Task: estimate the r2SCAN meta-GGA result for Ca2PdPt4Ge3 (P-4m2).
Answer: orbital-resolved DOS at E_F for Ca 3d (eV⁻¹ per Ca atom) 0.22, orbital-resolved DOS at E_F for Pd 4d (eV⁻¹ per Pd atom) 0.37, orbital-resolved DOS at E_F for Pt 5d (eV⁻¹ per Pt atom) 0.35, orbital-resolved DOS at E_F for Ge 4s (eV⁻¹ per Ge atom) 0.043 and orbital-resolved DOS at E_F for Ge 4p (eV⁻¹ per Ge atom) 0.47

Q: What does r2SCAN+rVV10 give for WTeSe (P-3m1, No. 164)?
A: The m_h (∥ ab) is 0.55 m_0.

Task: estimate the r2SCAN meta-GGA result for TlBiPa2O8 (I-4).
Answer: calculated smallest same-k valence-to-conduction gap with SOC 2.26 eV

Task: estimate the r2SCAN meta-GGA result for LuTaB4 (Immm).
Answer: formation energy per atom -0.84 eV/atom

Q: What does r2SCAN meta-GGA give for NiRh4CuIn2 (P4/mmm, No. 123)?
A: The bulk resistivity times mean free path along the axis where the product is largest is 16.0 ×10⁻¹⁶ Ω m² and the current spin polarization is 44 %.

Q: What does r2SCAN meta-GGA give for U3Pt3Sn4 (I-43d, No. 220)?
A: The formation energy per atom is -0.68 eV/atom.

Q: What does r2SCAN meta-GGA give for CaMgInSn (Pmmm, No. 47)?
A: The In 5s PDOS per atom integrated over occupied states is 1.5, the centre of gravity of the occupied In 5s states with respect to the Fermi energy is -5.30 eV, the In 5p PDOS per atom integrated over occupied states is 2.6, the centre of gravity of the occupied In 5p states with respect to the Fermi energy is -2.44 eV, the Sn 5s PDOS per atom integrated over occupied states is 1.6 and the centre of gravity of the occupied Sn 5s states with respect to the Fermi energy is -7.18 eV.

Q: What does r2SCAN+rVV10 give for FrV5Te8 (C2/m, No. 12)?
A: The V/N is 27.3 Å³/atom.

Task: estimate the r2SCAN meta-GGA result for La2PdP2 (P63/mmc, No. 194).
Answer: La 5d PDOS per atom integrated over occupied states 1.9, La 4f PDOS per atom integrated over occupied states 0.2, centre of gravity of the occupied La 4f states with respect to the Fermi energy -2.00 eV, Pd 4d PDOS per atom integrated over occupied states 9.2, centre of gravity of the occupied Pd 4d states with respect to the Fermi energy -3.41 eV and P 3p PDOS per atom integrated over occupied states 3.9

Task: estimate the r2SCAN meta-GGA result for the 121Sb Mössbauer spectrum of La2Pd4SnSb3 (P-4m2).
Answer: site-averaged isomer shift δ_IS (rel. to InSb) 1.30 mm/s

Task: estimate the r2SCAN meta-GGA result for Cr3Fe3GeAs2 (P-62m).
Answer: Cr 3d PDOS per atom integrated over occupied states 5.0, centre of gravity of the occupied Cr 3d states with respect to the Fermi energy -2.03 eV, Fe 3d PDOS per atom integrated over occupied states 6.8, centre of gravity of the occupied Fe 3d states with respect to the Fermi energy -2.48 eV, Ge 4s PDOS per atom integrated over occupied states 1.4 and centre of gravity of the occupied Ge 4s states with respect to the Fermi energy -9.92 eV

Task: estimate the r2SCAN meta-GGA result for CaBi2S2F4 (I4/mmm, No. 139).
Answer: Bi 6s PDOS per atom integrated over occupied states 2.0, bismuth 6s band centre (filled states only, valence band top at zero) -9.36 eV, Bi 6p PDOS per atom integrated over occupied states 1.5, bismuth 6p band centre (filled states only, valence band top at zero) -3.66 eV, S 3p PDOS per atom integrated over occupied states 4.7 and sulfur 3p band centre (filled states only, valence band top at zero) -1.81 eV

Q: What does r2SCAN meta-GGA give for Ag6InO8(NO3) (Fmm2)?
A: The d_NN(N–O) is 1.25 Å, the d_NN(Ag–O) is 2.06 Å and the d_NN(In–O) is 2.34 Å.

Task: estimate the r2SCAN meta-GGA result for FrInO2 (I-42d, No. 122).
Answer: in-plane (ab) electron effective mass 0.29 m_0 and effective mass of electrons along the crystallographic c axis 0.30 m_0

Q: What does r2SCAN meta-GGA give for Pt2ZnAl (P4/mmm, No. 123)?
A: The bulk elastic modulus is 198 GPa.

Task: estimate the r2SCAN meta-GGA result for Y2Mn4Cu3C3 (C2/c, No. 15).
Answer: V/N 12.9 Å³/atom

Q: What does r2SCAN+U+rVV10 shifted to the HSE06 gap give for Mn2SnCl6 (P-31m, No. 162)?
A: The refractive index in the long-wavelength limit is 1.99, the optical dielectric constant is 3.97, the n at 589 nm is 2.06, the zero-frequency electronic birefringence Δn(0) is 0.000, the optical birefringence at 589 nm is 0.003 and the Abbe value is 18.

Task: estimate the r2SCAN+rVV10 shifted to the HSE06 gap result for LiAlP2S6 (C2/c, No. 15).
Answer: direct absorption edge (α = 1 μm⁻¹) 4.00 eV, calculated onset–gap separation (E_onset − E_gap) 0.31 eV, direct absorption edge (α = 10 μm⁻¹) 4.38 eV, absorption coefficient at 589 nm from direct transitions 0.00 per μm and photovoltaic efficiency limit of a 0.5 μm film from direct optical transitions 0.0 %

Task: estimate the HSE06 hybrid DFT result for Pb3EuCl8 (R-3m, No. 166).
Answer: calculated minimum direct band gap 1.11 eV

Q: What does r2SCAN meta-GGA give for Sc3Co2NiSn3 (P-62m)?
A: The DOS at the Fermi level (SOC included) is 0.46 per eV per atom.

Task: estimate the r2SCAN meta-GGA result for Hf2Cr2Si2C (C2/m).
Answer: bulk resistivity times mean free path along the axis where the product is largest 21.5 ×10⁻¹⁶ Ω m²

Q: What does r2SCAN meta-GGA give for Y2MgGe2 (P4/mbm, No. 127)?
A: The R at λ = 450 nm is 47 %, the R at λ = 550 nm is 49 %, the R at λ = 633 nm is 47 % and the R at λ = 650 nm is 46 %.

Task: estimate the r2SCAN meta-GGA result for PdCu2Au6 (C2/m, No. 12).
Answer: C46 6.0 GPa

Q: What does r2SCAN meta-GGA give for sulvanite-type copper tantalum sulfide?
A: The average QTAIM atomic volume of Cu is 14.2 Å^3, the average QTAIM atomic volume of Ta is 12.9 Å^3 and the average QTAIM atomic volume of S is 27.6 Å^3.

Q: What does r2SCAN meta-GGA give for CuAgZn2 (P4/mmm, No. 123)?
A: The d_NN(Ag–Zn) is 2.67 Å and the d_NN(Cu–Zn) is 2.67 Å.

Q: What does r2SCAN meta-GGA give for PdAgAu2 (P4/mmm, No. 123)?
A: The real permittivity ε′ at 633 nm is -8.0 and the imaginary dielectric function ε_2(633 nm) is 13.

Q: What does r2SCAN meta-GGA give for calcium metagermanate perovskite (Pnma, No. 62)?
A: The dE_g/dP is 57.2 meV/GPa, the calculated hydrostatic deformation potential of the gap (dE_g/dlnV) is -11.4 eV, the calculated rate of change of the minimum vertical gap with the natural logarithm of volume is -11.6 eV and the bulk modulus is 199 GPa.
Measurements on CaGeO3 (Pnma) find a bulk modulus of 198 GPa (orthorhombic GdFeO3-type perovskite, ceramic, ultrasonic measurement).

Task: estimate the r2SCAN+rVV10 result for Sr3Pd2As3 (Cmcm).
Answer: absorptive part ε_2 of the interband dielectric function averaged from 800 to 2500 nm 6.1

Task: estimate the r2SCAN meta-GGA result for Zr6Bi2P (P-62m, No. 189).
Answer: formation energy per atom -0.70 eV/atom

Q: What does r2SCAN meta-GGA give for IrCuZn (C2/m, No. 12)?
A: The formation energy per atom is -0.06 eV/atom.

Q: What does r2SCAN meta-GGA give for Ba2LaB18 (P4/mmm, No. 123)?
A: The V/N is 10.8 Å³/atom.

Q: What does r2SCAN+rVV10 give for HgSe (mercuric selenide) (P42/mnm, No. 136)?
A: The d_NN(Hg–Se) is 2.62 Å.